First-principles data

ReLaN₂ (space group I-42d)
functional: DFT (PBE)
enthalpy of formation: -0.40 eV/atom

CdSr₂Na (space group Fm-3m)
functional: r2SCAN meta-GGA
atomic volume: 37.5 A^3/atom

Al₇Ag₂Ca₃ (space group R-3m)
functional: DFT (PBE)
net magnetic moment μ: 0.00 μ_B/atom

Al₂Fe₃Si₄ (space group Cmcm)
functional: r2SCAN meta-GGA
atomic volume: 12.2 A^3/atom
observed: volume 12.81 Å³/atom (293 K, diffraction)

VTiLuB₆ (space group P-6m2)
functional: r2SCAN meta-GGA
enthalpy of formation: -0.84 eV/atom

ZnCdHg₂Te₄ (space group I-42m)
functional: r²SCAN with spin-orbit coupling
overall proportion of CBM spin polarization along one axis from r2SCAN: 50 %
r2SCAN VBM valley splitting: 0.000 meV

AuKS₂ (space group P4/mbm)
functional: r2SCAN meta-GGA
enthalpy of formation: -0.70 eV/atom

NiCo₃Mn₂Ge₂ (space group Pn-3m)
functional: r2SCAN meta-GGA
atomic volume: 11.8 A^3/atom

Th₂TeBr₂ (space group R-3m)
functional: r²SCAN+rVV10
calculated E_gap: 0.00 eV

BiK₄Br (space group I4₁/amd)
functional: r²SCAN+rVV10
enthalpy of formation: -0.92 eV/atom

SeO₂ (selenium dioxide) (space group Pmc2₁)
functional: HSE06 hybrid DFT
calculated minimum direct energy gap: 4.92 eV

Cr₂FeMnO₈ (space group Pmma)
functional: r²SCAN+U
remark: the magnetic order is undecided
largest site-resolved magnetic moment: 4.08 μ_B
saturation magnetization: 0.00 T
min(E_non-FM) − EFM: -1 meV per magnetic atom

Ca₃K₂Ge₈ (space group Pm)
functional: HSE06 hybrid DFT
calculated minimum direct energy gap: 0.78 eV

Ga₂Fe₂GeN₅ (space group C2), transition: Néel
functional: r²SCAN linear response, Monte Carlo
Néel point calculated by the linear-response method: 507 K

Sr2La2Ni2O7 (space group C2/m), transition: Néel
functional: r²SCAN+U fit to orders, Monte Carlo
T_N (fit to magnetic configurations): 129 K

La2UC2 (space group P-3m1)
functional: r²SCAN+rVV10
atomic volume: 21.9 A^3/atom

Sc₂Si₂B (space group Cmcm)
functional: r2SCAN meta-GGA
crystallographic density Dx: 3.45 g cm⁻³
E_hull (compound itself excluded from the hull): 130 meV atom⁻¹
cohesive energy per atom: 5.38 eV/atom
DOS at the Fermi level: 0.46 per eV per atom

PtMg₆O₈ (space group Cmmm)
functional: r2SCAN meta-GGA
atomic volume: 10.1 A^3/atom

SrMn2Si2 (space group I4/mmm), transition: Néel
functional: PBE force theorem
Curie–Weiss temperature from the magnetic force theorem: 706 K

Be₂NaB (space group Fm-3m)
functional: r2SCAN meta-GGA
net magnetic moment μ: 0.00 μ_B/atom

Cs2FeCrCl6 (space group C2/m)
functional: r²SCAN+U
crystallographic density Dx: 3.41 g cm⁻³
E_hull (compound itself excluded from the hull): 0 meV atom⁻¹

Rh₆LiB (space group R-3)
functional: r2SCAN meta-GGA
modulus of rigidity (G): 73 GPa
Young's modulus: 196 GPa

Ga(NO2)(NO3)4 (space group C2)
functional: r²SCAN+rVV10
crystallographic density Dx: 2.49 g cm⁻³
E_hull (compound itself excluded from the hull): -10 meV atom⁻¹
cohesive energy per atom: 3.81 eV/atom

HfLuSbO₆ (space group P-31c)
functional: r²SCANh
enthalpy of formation: -2.94 eV/atom